crystal & symmetry & case & experiment & functional & remark & result \\
\hline
tetragonal SnGaMn & I4mm & - & - & HISS & - & density of states within about 0.4 eV of the Fermi level 0.357 states/eV per atom; largest spin moment on one atom 4.577 μB \\
orthorhombic SrBaO4 & Cmmm & under biaxial strain of +1% in the (100) plane & - & r²SCAN & - & energy relative to the unstrained cell 1.477 meV/atom; mean in-plane stress, positive in tension 1.524 GPa \\
SnGe4Se4Te & R3m & -1.5% biaxial strain in the (0001) plane & - & GGA-PBEsol & doubtful: it relaxed to a cell whose proportions differ from the given one's by over 8%; without LO-TO splitting & top optical phonon 196 cm-1 \\
tetragonal Hf4CN3 & I4/mmm & - & - & r2SCAN+rVV10+SOC & - & energy of formation -1.82 eV/atom \\
tetragonal W2B & I4/mcm & uniaxially strained by +4.5% along [100], zero transverse strain & unstrained W2B (I4/mcm): band gap = 0 eV (a metal, no gap) & HSE & - & computed band gap 0.00 eV \\
Ge2Si3C3 & P3m1 & - & - & r²SCAN & without LO-TO splitting & top optical phonon 809 cm-1 \\
trigonal Hg5CdTe6 & P3m1 & +1.6% [0001] uniaxial strain & - & BEEF-vdW & - & volume 38.4 Å³/atom \\
tetragonal GaInNa2Te4 & I-42m & - & - & GGA-PBEsol & - & volume 35.5 Å³/atom \\
WZrTe4 & R3m & - & - & TM & - & density of states within about 0.2 eV of the Fermi level 0.300 states/eV per atom \\
rhombohedral GaN & R3m & under 5 GPa pressure & GaN (P63mc) at ambient pressure: band gap = 3.39 eV (bulk) & CAM-B3LYP & - & computed band gap 6.35 eV \\
rhombohedral RuLaBa2O6 & R-3 & - & RuLaBa2O6 (P-1): ordered moment = 1.96 μB (powder, for Ru, neutron diffraction) & mTASK & not the ground state & largest spin moment on one atom 2.242 μB \\
CsTlO2 & R-3m & -2.25% biaxial strain in the (0001) plane, other dimensions held & - & r2SCAN+D3(BJ)-ATM & without LO-TO splitting & top optical phonon 441 cm-1 \\